Relaxed structures from a DFT study of InN (P63mc) with Te on 2.78% of the N sites (8.9×10²⁰ cm⁻³); periodic array of neutral dopants, at the undoped r2SCAN lattice

They can include metastable forms, forms that only their symmetry keeps from distorting, and reference structures, such as a clean host or a free molecule. Many lattices were held, and may come from another functional.

A doped cell (36 In, 35 N and 1 Te atoms), relaxed in r2SCAN on the undoped crystal's lattice:
72
Lattice="5.3212 -9.2165 0 -5.3212 -9.2165 0 0 0 -11.4437" pbc="T T T"
In 0.001 -4.095 -11.438
Te 0 -16.387 -9.434
N -1.804 -13.275 -9.3
N 1.805 -13.276 -9.3
N -3.53 -10.285 -9.3
N 3.53 -10.286 -9.3
N 0.001 -10.241 -9.287
N -1.725 -7.161 -9.3
N 1.726 -7.161 -9.3
N 0.001 -4.096 -9.279
In -1.772 -11.264 -8.608
In 1.773 -11.265 -8.608
In 0 -8.195 -8.608
In -1.769 -5.118 -8.602
In 1.771 -5.119 -8.602
In 0.001 -2.051 -8.601
In 0 -13.938 -8.394
In -3.2 -8.392 -8.394
In 3.2 -8.393 -8.392
N -1.765 -11.26 -6.441
N 1.766 -11.26 -6.441
N 0 -8.203 -6.441
N -1.766 -5.116 -6.439
N 1.767 -5.116 -6.439
N 0 -2.056 -6.439
N 0 -14.289 -6.289
N -3.505 -8.216 -6.289
N 3.506 -8.216 -6.288
In 0.001 -16.385 -5.733
In -1.828 -13.284 -5.703
In 1.829 -13.285 -5.703
In -3.549 -10.302 -5.703
In 3.55 -10.303 -5.702
In 0 -10.241 -5.723
In -1.721 -7.135 -5.702
In 1.721 -7.135 -5.702
In 0.001 -4.096 -5.727
N -1.82 -13.287 -3.564
N 1.821 -13.287 -3.564
N -3.548 -10.294 -3.563
N 3.549 -10.294 -3.563
N 0.001 -10.241 -3.558
N -1.727 -7.14 -3.563
N 1.728 -7.14 -3.563
N 0.001 -4.095 -3.558
N 0.001 -16.385 -3.518
In 0.001 -14.253 -3.014
In -3.474 -8.234 -3.013
In 3.475 -8.234 -3.014
In -1.766 -11.26 -2.842
In 1.767 -11.261 -2.842
In 0.001 -8.201 -2.842
In -1.76 -5.112 -2.841
In 1.761 -5.112 -2.841
In 0.001 -2.063 -2.841
N 0.001 -14.259 -0.852
N -3.48 -8.231 -0.852
N 3.48 -8.231 -0.853
In 0 -16.385 -0.701
N -1.774 -11.264 -0.685
N 1.775 -11.264 -0.685
N 0 -8.193 -0.685
N -1.776 -5.121 -0.677
N 1.777 -5.122 -0.677
N 0.001 -2.044 -0.677
In -1.757 -13.32 -0.029
In 1.758 -13.32 -0.028
In -3.546 -10.222 -0.028
In 0.001 -10.241 -0.012
In 3.547 -10.222 -0.028
In -1.788 -7.178 -0.028
In 1.788 -7.178 -0.028
